Calculated properties

1. tetragonal Bi15 Fe1 O64 V16 (I-4m2, no. 119): DFT-r2SCAN computed band gap 1.65 eV
2. orthorhombic Ga2 Mg1 N4 Si1 (Pmn2<sub>1</sub>, no. 31): a hybrid's calculation of manganese's light (HSE06 ΔSCF on r²SCAN+U's structure, scaled to measurement) energy of Mn²⁺'s emission 2.103 eV
3. orthorhombic Ba2 Ga3 Ge1 (Pmm2, no. 25): r²SCAN+rVV10 volume 27.9 Å³ per atom
4. Rh2InGa (P4/mmm): DFT-PBEsol net moment 0.00 μB per atom
5. hexagonal Ni3 Si1 Zr2 (0001) (P6<sub>3</sub>/mmc, no. 194), no spin: DFT-r2SCAN surface energy 2.07 J/m²
6. triclinic Hf3 O8 Sn1 (1-12) (P-1, no. 2): DFT-r2SCAN surface energy 1.37 J/m²
7. monoclinic Cs1 Sb1 Se2 (P2<sub>1</sub>/c, no. 14), neutral Se vacancy, Se-rich: r²SCAN+rVV10 defect formation energy 1.67 eV
8. monoclinic Cd1 Mg2 Se3 (C2/m, no. 12): r²SCAN+rVV10 energy of formation -1.19 eV per atom
9. monoclinic C3 N6 Pr2 (C2/m, no. 12): DFT-HSE06 (remark: 4f levels left out) computed band gap 3.57 eV
10. Tl2PbBi (P4mm), (001) surface: DFT-r2SCAN surface energy 0.21 J/m²
11. orthorhombic Mo1 Zn3 Zr4 (Cmmm, no. 65): DFT-r2SCAN shear modulus 48 GPa, Young's modulus 127 GPa
12. MnAs2O6 (P-31m): DFT-HSE06 computed least direct gap 3.72 eV